Crystal; Symmetry; System; Functional; Cell volume per atom [A^3/atom]; expt.
Pd2NiAl3; P4/mmm; -; r2SCAN+rVV10; 13.3; -
SiF4; I-43m; P = 6 GPa; r2SCAN+D3(BJ); 11.7; SiF4 (I-43m) at ambient pressure: volume 15.83 Å³/atom (diffraction)
Ir5Ru3; P4/mmm; -; BEEF-vdW; 14.4; -
HfPdAgIn; F-43m; -; r2SCAN+rVV10; 18.0; -
Rb4I3BrF4; Amm2; -; HISS; 29.8; -
ordered Cs2MgSn0.5Si0.5; Amm2; -; DFT (r2SCAN); 45.3; -
ordered Mg0.25Hg0.75S0.25Se0.5Te0.25; Cm; ε_biax = -2.4% in the (100) plane; DFT (r2SCAN); 28.4; -
MgHfIrAl; F-43m; -; TM; 16.1; -
ordered ScP0.8As0.2; Immm; -; MS0; 19.4; -
LiAlC; F-43m; -; PBEsol+D3(BJ); 9.6; -
Ca3CoC4; C2/m; ε_biax = -0.5% in the (100) plane; DFT (r2SCAN); 15.2; -
Ti3MoGe2; P-3m1; -; DFT (r2SCAN); 15.3; -
RbScO2; P4/nmm; P = 3 GPa; DFT (LDA); 15.9; RbScO2 (P63/mmc) at ambient pressure: volume 14.63 Å³/atom (diffraction)
CaAu2Ge2; I4/mmm; -; r2SCAN-L; 20.9; volume 20.08 Å³/atom (diffraction)
Bi3SbSe2Te4; Pm; -; PET-OMAD-S+D3(BJ) (machine-learned potential); 29.4; -
MgAl2O4 spinel; -; +2% uniaxial deformation along [110]; rigid-ion Morse (force field); 9.5; unstrained MgAl2O4 (Fd-3m): volume 9.42 Å³/atom (diffraction)
ordered Sr0.5Ca0.5ClBr; P-1; -; optB88-vdW; 30.2; -
Ga3NPSb; P3m1; P = 2 GPa; DFT (PBEsol); 19.0; -
ordered Al0.2In0.8P0.8Sb0.2; P1; -; hybrid DFT (HSE06); 26.1; -
In3AlN3As; P3m1; -; HISS; 16.6; -
AgCuGa4; P4/mmm; -; hybrid DFT (HSE06); 17.9; -
Ca2Pd3Au; R-3m; -; hybrid DFT (HSE06); 19.7; -
PS; C2/c; P = 1 GPa; DFT (LDA); 19.6; PS (C2/c) at ambient pressure: volume 23.57 Å³/atom (diffraction)
CaN2; I4/mmm; -; GAM; 13.4; -
ScGa3N3As; P3m1; -; DFT (PBEsol); 14.5; -
VIr2Zn; P4/mmm; ε_biax = -2% in the (001) plane; hybrid DFT (HSE06); 13.5; -
Mg2SiGeBi4; I-4; -; B1WC; 32.8; -
Te2O3F2; P-1; -; HSE06+D3(BJ); 14.3; -
WVTe4; P-6m2; -; optB86b-vdW; 25.3; -
ordered In0.5Ga0.5P0.75As0.25; R3m; -; DFT (PBEsol); 23.3; -
Y2Sc2AlN5; Immm; -; hybrid DFT (HSE06); 12.2; -
NaAgPtF6; P312; -; DFT (r2SCAN); 15.0; -